Simulation summary

GGA-PBEsol predicts that orthorhombic NiTaB2 [Pnma, orthorhombic] has an atomic volume of 9 Å^3/atom. In experiments on NiTaB2 (Pnma), the volume is 9.58 Å³/atom (diffraction). GGA-PBE gives a (111) thin film of In3Sc (about 13 Å thick, with Mg for the outermost In) a theoretical band-gap energy of 0.0 eV. LDA gives TaNbAsP [Imm2] a length of lattice vector a of 3.332 Å, a b-axis length of 3.388 Å, a lattice parameter c of 11.39 Å, a ρ of 9.811 g/cc, an average distance from each atom to its closest neighbor of 2.528 Å and a min. internuclear distance of 2.502 Å. GGA-PBE predicts that tetragonal MgO [P42/mnm, tetragonal] has an atomic volume of 13 Å^3/atom. Experiment gives MgO (Fm-3m) a volume of 9.34 Å³/atom (diffraction). GGA-PBE gives the (110) surface of Fe2CoNi [P4/mmm] (3.6 Å film) a magnetic moment per atom of 2.1 μB/atom. GGA-PBE gives Zn substituting for Al in SbNi2AlO6 [R3] (1 in 4) a length of lattice vector a of 5.110 Å, a lattice parameter c of 13.74 Å, a mean dopant–neighbour distance over the 6 closest atoms of 2.113 Å and a change in average atomic volume of 1.131 %. LDA predicts that the (111) surface of Ni [Fm-3m] (10.2 Å film) has a magnetic moment per atom of 0.6 μB/atom. HSE06 predicts that a neutral missing molybdenum atom (VMo) in hexagonal MoWSe4 [P-6m2, hexagonal] (24-atom cell) has a theoretical widest DOS gap near the Fermi level EF of 0.454 eV and a theoretical electronic gap between occupied and empty levels of 0.135 eV. Measurements on Mo0.5W0.5Se2 (monolayer, P63/mmc) find an optical gap of 1.63 eV (monolayer, 12 K, photoluminescence).